Calculated properties

Task: estimate the DFT-PBEsol result for Rh2NiIn3 (P-3m1).
Answer: compression modulus 162 GPa

Task: estimate the v2-sregTM result for the (001) surface of Rh2Zn (I4/mmm) (16.4 Å film).
Answer: DOS within ~0.2 eV of EF 1.556 states/eV per atom

Q: What does DFT-PBEsol give for ScBi3Se6 (P21/m)?
A: The a is 11.75 Å, the lattice constant b is 3.983 Å, the c is 11.89 Å, the mass per unit volume is 7.110 g/cm3, the average nearest-neighbor distance is 2.782 Å and the β angle of the conventional unit cell is 106.0 °.

Task: estimate the DFT-r2SCAN result for BaVAs2O8 (C2/m).
Answer: average volume per atom 14.4 A^3/atom
As measured, BaVAs2O8 (P21/c) has a volume of 13.99 Å³/atom (diffraction).

Q: What does DFT-r2SCAN give for the Rb2CdSbH (010) surface (P21/m) (4.7 Å film)?
A: The surface energy σ is 0.31 J/m^2.

Q: What does DFT-PBEsol give for Hf at the Ta position (3-fold site) in Ba5Ta4O15 (P-3m1) (1 in 4)?
A: The substitution energy E_sub is 1.64 eV.

Task: estimate the DFT-PBEsol result for the BiAlTe3 (010) surface (P21/m) (12.4 Å film).
Answer: ionization potential 5.14 eV

Q: What does DFT-r2SCAN give for a neutral Zn-on-Al antisite defect in Ag4Zn2Al (Cmmm) (28-atom cell, from the pure elements) (remark: doubtful: it includes the strain energy of another functional's geometry)?
A: The energy of formation is 0.15 eV.